Compound  Symmetry  System  measured  Theory  Remark  Result
B2 rhodium aluminide  -  -2% equibiaxial strain in (111)  -  optPBE-vdW  -  lowest zone-centre optic mode frequency (negative when imaginary) 249.1 1/cm
CuSrSb  No. 194  -  -  HSE06 hybrid DFT  -  mean atomic volume 26.3 A^3/atom
WHf2N  No. 71  -  -  SevenNet-l3i5 (machine-learned potential)  -  ΔHf -0.66 eV/atom
AuTa  No. 129  -  -  DFT (PBEsol)  -  density of states within about 0.2 eV of the Fermi energy 0.984 states/eV per atom; mean magnitude of the group velocity on the Fermi surface 2.861 10⁵ m/s; intraband plasma frequency ωp (isotropic average) 4.365 eV; Drude plasma frequency for light polarized in the basal plane 4.935 eV; c-axis Drude plasma frequency 2.908 eV; (ρλ)_avg over directions 9.691 10⁻¹⁶ Ω m²
AlGaN2  No. 160  -  -  PET-OMat-S (machine-learned potential)  -  mean atomic volume 11.2 A^3/atom
MgSiP2O8  No. 12  -  -  B3PW91  -  calculated bandgap energy 7.20 eV
SnCeO4  No. 123  -  -  DFT (PBEsol)  -  mean atomic volume 12.2 A^3/atom
Sc3LuO6  No. 146  in the unit cell of LaSc3O6  -  DFT (PBEsol)  -  lowest zone-centre optic mode frequency (negative when imaginary) 146.2 1/cm; direction-averaged optical dielectric constant 4.718; orientationally averaged refractive index in the long-wavelength limit 2.172; signed birefringence (nε − nω) -0.087
AgSbSn2  No. 123  -  -  DFT (PBEsol)  without LO-TO splitting  highest-frequency Γ mode without LO–TO splitting 107 1/cm
antiperovskite tetracobalt nitride  -  -  -  optB86b-vdW  -  net spin moment 1.24 μB/atom
GeSiC2  P-6m2  +1% uniaxial strain along [11-20], other dimensions held  -  GFN1-xTB (tight binding)  -  calculated smallest valence-to-conduction band gap at the same k-point 2.097 eV
Sn3Zr5O16  No. 1  -  -  HSE06 hybrid DFT  -  calculated bandgap energy 4.38 eV
AlGa2N2P  No. 156  +2% equibiaxial strain in (11-20)  -  HSEsol  -  density of states within about 0.2 eV of the Fermi energy 0.044 states/eV per atom
SnZn2Mg3  No. 123  -  -  DFT (PBEsol)  -  calculated bandgap energy 0.00 eV
Sn2Ge3S2Se3  No. 160  -2.25% uniaxial strain parallel to [0001]  -  HSEsol  -  calculated bandgap energy 0.40 eV
CdAg2GeS4  No. 82  +1.5% equibiaxial strain in (001)  -  DFT (PBEsol)  -  mean atomic volume 22.5 A^3/atom
Rb2HOBr  No. 11  +0.5% uniaxial strain parallel to [001]  -  r2SCAN meta-GGA  -  maximum distance from Br to its first-shell neighbors 3.924 Å; ⟨ε⊥⟩ -0.158 %
Ca2N2F  No. 15  -  -  PET-OMat-S (machine-learned potential)  without LO-TO splitting  highest-frequency Γ mode without LO–TO splitting 1214 1/cm
HfMnN2  No. 156  -  -  DFT-LDA  -  mean atomic volume 10.5 A^3/atom
Rh3Ru  No. 221  -  Rh0.75Ru0.25 (alloy, Fm-3m): Debye temperature 396.9 K (calorimetric, from 1.4 to 4.2 K data, low-temperature specific heat)  PET-OMAD-S (machine-learned potential)  -  polycrystalline transverse sound velocity 3.849 km s⁻¹; θD^el 534.1 K
zircon-type lanthanum orthovanadate  -  -  a = 7.457, c = 6.548 Å (powder)  r2SCAN meta-GGA  -  unit cell dimension a 7.467 Å; cell length c 6.543 Å; crystallographic density Dx 4.621 g/cc; mean nearest-neighbor separation 1.838 Å; average bond length from La to its 8 closest atoms 2.513 Å
InGa5As3Sb3  P3m1  +2.4% biaxial strain in the (0001) plane  -  N12  -  lowest zone-centre optic mode frequency (negative when imaginary) 33.87 1/cm
AlIn2Y3  No. 123  -  -  r2SCAN+SOC  -  mean atomic volume 25.4 A^3/atom
Zr2PtS4Se2  C2/m  -  -  r2SCAN+D3(BJ)  without LO-TO splitting  highest-frequency Γ mode without LO–TO splitting 327 1/cm